DFT results

[SCAN] orthorhombic TiNb₆Pb (space group Amm2, no. 38): electronic DOS in a window of about ±0.2 eV centered on the Fermi energy = 1.001 states/eV per atom
[BLYP] cubic BaZrO₃ (space group Pm3̄m, no. 221), P4/mbm starting geometry: theoretical E_g = 3.1 eV; vs measured: band gap = 5.0 eV (perovskite, powder, optical spectroscopy)
[BEEF-vdW] hexagonal Ni₃GeSe₂ (space group P6₃/mmc, no. 194): electronic DOS in a window of about ±0.4 eV centered on the Fermi energy = 0.764 states/eV per atom
[PET-OMat-S (machine-learned potential)] trigonal Hg₂Mn₂SeTe₃ (space group P3m1, no. 156): elastic stiffness coefficient c44 = 10.78 GPa, isotropic Poisson ratio (VRH) = 0.352, longitudinal wave speed c_L in a polycrystal = 2.890 km s⁻¹, v_t (polycrystal) = 1.380 km s⁻¹, Debye temperature from elastic wave velocities = 144.2 K
[OFR2] tetragonal WCo₄Ga₃ (space group P4/mmm, no. 123): E_f = -0.2 eV per atom
[rSCAN] tetragonal Cs₃AlF₆ (space group I4/m, no. 87) (remark: doubtful: it includes the strain energy of another functional's geometry): E_f = -3.4 eV per atom
[MACE-MPA-0 (machine-learned potential)] PbPdPt2O6 (space group Cmmm): shear modulus (VRH average) = 50.17 GPa, Young's modulus E in the Hill approximation = 135.8 GPa, isotropic Poisson ratio (VRH) = 0.353, longitudinal wave speed c_L in a polycrystal = 4.627 km s⁻¹, v_t (polycrystal) = 2.206 km s⁻¹, Debye temperature from elastic wave velocities = 315.1 K
[evGW@r2SCAN] monoclinic AuCl₃ (space group P2₁/c, no. 14), shear strain of +3% between the [001] and [010] directions: strong optical absorption onset E_onset at 10 μm⁻¹ = 4.260 eV, R at 589 nm = 12.09 %, refractive index at 589 nm = 2.066, k at 589 nm = 0.000, refractive index at 193 nm = 2.856, k at 193 nm = 0.904